Calculated properties

At the r2SCAN level, Pt2CuZn in P4/mmm shows an incompressibility of 205 GPa.
At the r2SCAN+rVV10 level, Tl2Pb(SeO4)2 in R-3m shows an incompressibility of 47 GPa.
At the r2SCAN level, BaRuSbF in P4/mmm shows an incompressibility of 64 GPa.
At the PBE level, Pd3Ga in I4/mmm shows an incompressibility of 159 GPa.
At the r2SCAN level, Ca3GdSi8 in P-4m2 shows an incompressibility of 72 GPa.
According to r2SCAN+rVV10, CsBr2F in P21/m has an incompressibility of 13 GPa.
According to r2SCAN, LaPt2Si2 in I4/mmm has an incompressibility of 136 GPa.
According to PBE, LiLaAl2B6 in I4/mmm has an incompressibility of 117 GPa.
At the r2SCAN level, IrZn in Pm-3m shows an incompressibility of 233 GPa.
According to r2SCAN, NiRhF6 in R-3 has an incompressibility of 47 GPa.
According to PBE, RhAs in Pnma has an incompressibility of 158 GPa.
Experiment gives ReB2 (P63/mmc) a bulk modulus of 360 GPa (hexagonal ReB2, synchrotron powder XRD in diamond anvil cell). According to r2SCAN, hexagonal rhenium diboride has an incompressibility of 354 GPa.
According to r2SCAN, YbPdIn2 in Cmcm has an incompressibility of 75 GPa.
According to r2SCAN, BaPbTi2O6 in P4mm has an incompressibility of 88 GPa.
According to r2SCAN, TiTa3B2N2 in Amm2 has an incompressibility of 308 GPa.
At the r2SCAN level, Mn3Ru in Cmcm shows an incompressibility of 126 GPa.